Task: estimate the r2SCAN result for Ag2F8U (I4/mmm) (remark: doubtful).
Answer: directionally averaged hole effective mass (harmonic mean) 4.855 m_e

Q: What does mTASK give for InB3N4 (Amm2) (+1.5% biaxial strain in the (010) plane)?
A: The directionally averaged hole effective mass (harmonic mean) is 0.689 m_e.

Q: What does r²SCAN+rVV10 give for MnGeO2 (Cmc21) (remark: doubtful)?
A: The directionally averaged hole effective mass (harmonic mean) is 1.824 m_e.

Task: estimate the r2SCAN result for GeZrF6 (Cmme) (remark: doubtful).
Answer: directionally averaged hole effective mass (harmonic mean) 1.490 m_e

Q: What does mTASK give for Cd6S2SeTe3 (Cm) (-1% (001) biaxial strain)?
A: The directionally averaged hole effective mass (harmonic mean) is 0.342 m_e.

Q: What does GLLB-SC give for Mg2MoO5 (Cmcm) (external pressure of 10 GPa)?
A: The directionally averaged hole effective mass (harmonic mean) is 1.987 m_e.

Task: estimate the rVV10 result for C18H8N4O2 (C2/m) (remark: doubtful).
Answer: directionally averaged hole effective mass (harmonic mean) 1.844 m_e

Task: estimate the GAM result for PbSe6Sr5 (P-31m).
Answer: directionally averaged hole effective mass (harmonic mean) 0.675 m_e, Hill shear modulus 22.64 GPa, E_Hill 56.42 GPa, elastic constant C11 64.31 GPa and elastic constant C12 24.53 GPa

Q: What does PBEsol give for AlGa4InP6 (Pmm2) (+3% axial strain in the [001] direction)?
A: The directionally averaged hole effective mass (harmonic mean) is 0.231 m_e, the E(ε) − E(0) is 5.145 meV/atom and the axial stress under uniaxial loading (tensile positive) is 2.755 GPa.

Q: What does rev-vdW-DF2 give for In7GaSe4S4 (P3m1)?
A: The directionally averaged hole effective mass (harmonic mean) is 0.188 m_e.

Task: estimate the WC result for lithium orthovanadate (Li3VO4) (I-42m) (remark: doubtful).
Answer: directionally averaged hole effective mass (harmonic mean) 3.838 m_e

Q: What does r²SCAN+D3(BJ) give for demicheleite-(Br) (BiSBr) (Pnma) (+3.6% biaxial strain in the (010) plane, other dimensions held) (remark: doubtful)?
A: The directionally averaged hole effective mass (harmonic mean) is 1.315 m_e.

Task: estimate the TASK result for Ba2SH2 (I4/mmm) (remark: doubtful).
Answer: directionally averaged hole effective mass (harmonic mean) 2.216 m_e

Experimentally, CuGaTe2 (I-42d) has a hole mass of 0.65 m_e (powder, doped, 300 K, density-of-states mass from measured Seebeck and Hall data).
Q: What does optB88-vdW give for chalcopyrite copper gallium telluride (-1.5% axial strain in the [100] direction)?
A: The directionally averaged hole effective mass (harmonic mean) is 0.110 m_e.

Q: What does BLYP+D3 give for LuAgS2 (I41md) (at 1.5 GPa) (remark: doubtful)?
A: The directionally averaged hole effective mass (harmonic mean) is 0.477 m_e.

Task: estimate the r²SCAN+D3(BJ) result for CI3F3Si (C2/m).
Answer: directionally averaged hole effective mass (harmonic mean) 1.673 m_e